Lu2Ni2O5 (Pbam) by PBE+U → total magnetic moment per atom 0.00 μ_B/atom
GaAl2As3 (Cm), Cm order with 39% unlike pairs by PBEsol → formation energy -0.39 eV atom⁻¹
NbGe2 (I4/mmm) by rSCAN → DOS near EF (about ±0.2 eV) 0.284 states/eV per atom, average band velocity magnitude at EF 7.523 10⁵ m/s
Hf2N2S (P6_3/mmc) by PBE → elastic tensor component C33 264.2 GPa, elastic tensor component C44 74.02 GPa, Voigt-Reuss-Hill Poisson ratio ν_VRH 0.315, longitudinal wave velocity of the polycrystalline aggregate 5.268 km/s, S-wave velocity of the polycrystalline material 2.739 km/s, elastic Debye temperature θD 374.9 K
Al2Ta3C5 (C2/m) by rVV10 (remark: doubtful: it includes the strain energy of another functional's geometry) → formation energy -0.20 eV atom⁻¹
bcc Au by PBE → average volume per atom 18.3 Å^3/atom; vs observed: Au (Fm-3m): volume 16.96 Å³/atom (diffraction)
wurtzite AlN (P63mc) by CHGNet 0.3.0 (machine-learned potential) → bulk modulus K 216 GPa; vs observed: bulk modulus 210.4 GPa (wurtzite, derived from measured elastic constants)
CeNiSn (Pnma), initial structure: Pnma by PET-OMat-S (machine-learned potential) → total-energy difference E − E_P63/mmc -59.79 meV/atom